Simulation summary

Crystal & Symmetry & Theory & Result & expt. \\
\hline
MnZrGe & P$\bar{6}$2m, No. 189 & r2SCAN meta-GGA & ΔH$_{f}$ -0.7 eV per atom & - \\
TiIn$_{2}$RbBr$_{6}$ & P$\bar{1}$, No. 2 & r2SCAN+U+rVV10 shifted to the HSE06 gap & n(589 nm) at 35° from the a axis 2.06; n (λ = 589 nm, E at 5° to c) 2.10; refractive index for 589 nm light polarised at an angle of 21° to the b-axis 2.14 & - \\
C$_{10}$H$_{8}$CoN$_{2}$O$_{6}$V$_{2}$ & P$\bar{1}$, No. 2 & r2SCAN+rVV10 shifted to the HSE06 gap & lowest photon energy with direct absorption coefficient α$_{dir}$ ≥ 1 μm⁻¹ 3.22 eV; calculated excess of the optical onset over the energy gap 0.02 eV; lowest photon energy with direct absorption coefficient α$_{dir}$ ≥ 10 μm⁻¹ 3.87 eV; optical absorption coefficient for vertical transitions at a wavelength of 589 nm 0.00 per μm; maximum theoretical PV efficiency for a 0.5-micrometer-thick absorber (direct absorption only) 2.7 % & - \\
C$_{14}$H$_{20}$N$_{6}$NiS$_{4}$ & P$\bar{1}$, No. 2 & r2SCAN+rVV10 & mean atomic volume 11 Å³/atom & volume 11.80 Å³/atom (293 K, diffraction) \\